- fct FePt, at 12 GPa: r²SCAN V/N 13.2 Å^3/atom; vs measured: FePt (P4/mmm) at ambient pressure: volume = 13.80 Å³/atom (diffraction)
- tetragonal YZrInGa (space group P4mm): HISS DOS near E$_F$ (about ±0.2 eV) 0.618 states/eV per atom
- trigonal ordered Sc$_{0.25}$Al$_{0.75}$N (space group P3m1): evGW0@PBEsol computed lowest direct band-gap energy E$_{dir}$ 4.702 eV
- La2CSe (space group P63/mmc): HSE12s electron band mass 0.25 m_e
- Ag2CuAl (space group P4mm): DFT-LDA ΔH$_f$ -0.10 eV/atom
- monoclinic Ta$_2$CrMn$_2$Fe (space group C2/m): GGA-PBEsol total magnetic moment per atom 0.38 Bohr magnetons per atom
- Zr4RuRh (space group P4/mmm): HSE V/N 19.0 Å^3/atom
- cubic LaAgZnIn (space group F-43m): MACE-MPA-0 (machine-learned potential) ΔH$_f$ -0.39 eV/atom
- Cs2PoCl6 (space group Fm-3m): GGA-PBEsol electron band mass 0.63 m_e
- orthorhombic Ga$_2$AlN$_3$ (space group Imm2), +2% biaxial strain in the (001) plane: r²SCAN computed band gap 2.78 eV; vs measured: Ga2AlN3 (alloy, P63mc): band gap = 4.09 eV (film, photoluminescence peak)
- orthorhombic AlInSbBi (space group Pmm2), -0.8% biaxial strain in the (010) plane: r²SCAN longest Al–X distance (X = first-shell neighbor) 2.757 Å, out-of-plane strain ε$_⊥$ for the (010) orientation 0.469 %
- MgZnPb2As4 (space group I-4): r2SCAN+SOC ΔH$_f$ -0.18 eV/atom
- Fe3Si (space group Fm-3m): r²SCAN V/N 11.1 Å^3/atom; vs measured: volume = 11.24 Å³/atom (diffraction)
- monoclinic BeCu$_2$BrCl$_3$ (space group Cm), -1.6% biaxial strain in the (010) plane: GGA-PBEsol V/N 20.0 Å^3/atom
- YCuAg (space group C2/m): MACE-MPA-0 (machine-learned potential) ΔH$_f$ -0.29 eV/atom
- orthorhombic CsPSO$_2$ (space group Immm): B1WC (remark: doubtful: it includes the strain energy of another functional's geometry) ΔE$_{mix}$ vs. Immm CsPS$_3$ and Immm CsPO$_3$ 82.45 meV atom⁻¹